First-principles data

| Formula | Space group | Case | Functional | Remark | Calculated Eg [eV] | measured |
|---|---|---|---|---|---|---|
| InPdLa | P-62m | - | HSE06 | - | 0.0 | - |
| BiBaS2F(101) surface | P4/nmm | 11.8 Å film | r²SCAN+SOC | - | 0.4 | - |
| YAgSTe | P21 | - | HSE06 | - | 1.5 | - |
| ordered Cs0.5Li2.5Bi | P3m1 | - | PBEsol+SOC | - | 0.0 | - |
| Ta6Ru7 | R-3m | (10-11) surface, 4.4 Å film | HSE06 | - | 0.0 | - |
| ZrAg2CuLiSe4 | P-42m | - | r²SCAN | - | 1.6 | - |
| ZnHg2Te3(11-20) surface | P3m1 | 9.0 Å film | HSE12s | - | 1.7 | - |
| Ca3MgB16 | Pm | - | r²SCAN | doubtful: the gap is so narrow that the bands may be crossed or inverted | 0.0 | - |
| Al3GaTe2Se2 | Cm | - | r²SCAN+D4 | - | 1.3 | - |
| Al3CuCo2(110) surface | P4/mmm | 10.0 Å film | HSE06 | - | 0.0 | - |
| Pt4Fe(100) surface | I4/m | 12.2 Å film | PBEsol | - | 0.0 | - |
| Bi2CoSc3Zr2Hf | Amm2 | - | HSE06 | - | 0.0 | - |
| Ag2Au3(110) surface | P4/m | 9.0 Å film | r²SCAN | - | 0.0 | - |
| CuAuYSi2 | - | slab cut parallel to the (100) plane, about 10 Å thick | HISS | - | 0.0 | - |
| ordered Cd0.25Hg0.25Zn0.5Te | I-4 | - | r²SCAN0 | - | 2.2 | - |
| Cd5ZnO6 | C2/m | (010) surface, 14.7 Å film | r²SCAN+D3(BJ)-ATM | - | 0.0 | Cd5ZnO6 (alloy, Fm-3m): optical gap 2.88 eV (film, optical absorption) |